Calculated properties

Al$_3$Ga$_5$N$_3$As$_5$ (space group P3m1, trigonal) was studied in DFT-HSE06, where its computed band-gap energy equals 0.00 eV.

The (311) surface plane of AuGe$_2$ (space group Fm$\bar{3}$m, cubic) (t$_{film}$ = 5.6 Å) was studied in PET-MAD-S 1.6 (machine-learned potential), where its γ$_{surf}$ equals 0.68 J m⁻².

The (001) surface plane of iron (Fe) (space group Fm$\bar{3}$m, cubic) (t$_{film}$ = 3.4 Å) was studied in DFT-PBE (remark: doubtful), where its work function φ equals 4.43 eV. Measurements on Fe (Im-3m) find a work function of 4.67 eV ((001) face).

A neutral N interstitial (N$_{i}$) in ordered W$_{0.125}$Mo$_{0.875}$N (space group Pmm2, orthorhombic) (supercell size: 32 atoms) was studied in DFT-r2SCAN, where its maximum host-atom displacement Δr$_{max}$ equals 0.813 Å.

The (100) surface plane of θ-aluminum oxide (space group C2/m, monoclinic) (t$_{film}$ = 17.4 Å) was studied in BLYP, where its conduction band minimum below the vacuum level equals 2.21 eV. Experiment gives Al2O3 (phase not stated) an electron affinity of 1.35 eV.

The (010) surface of Ga3As2Sb (space group Imm2) (18.5 Å film) was studied in revTPSS, where its conduction band minimum below the vacuum level equals 4.01 eV.

The (110) surface plane of CuAu-type BiNa (t$_{film}$ = 9.6 Å) was studied in AM05, where its work function φ equals 2.69 eV.

Within PBE+U, the (010) surface plane of zinc metatitanate (ZnTiO$_3$) (space group Pna2$_1$, orthorhombic) (t$_{film}$ = 7.6 Å) is found to have a computed E$_g$^dir of 3.218 eV. In experiments on bulk ZnTiO3 (R-3), the band gap is 3.06 eV.

Within rev-vdW-DF2, an ultrathin sheet of hexagonal molybdenum ditelluride (1 ML) is found to have a valence band maximum below the vacuum level of 5.13 eV. When MoTe2 (P63/mmc) is measured, the ionisation energy is 4.9 eV ((0001) face, photoemission).

Br incorporated on the Cl sublattice (Br$_{Cl}$) in zinc-blende cuprous chloride (1 in every 16 substituted) was studied in DFT-PBE, where its substitution energy equals 0.20 eV.

Within DFT-PBE, Ge substituting for Ga (next to 1 Ga, 1 S and 2 Te) in a sheet of Ga4Te2SeS (25% Ge) is found to have a work function φ of 3.92 eV.

The (001) surface plane of pseudobrookite magnesium dititanate (t$_{film}$ = 15.2 Å) was studied in rev-vdW-DF2, where its conduction band minimum below the vacuum level equals 4.29 eV.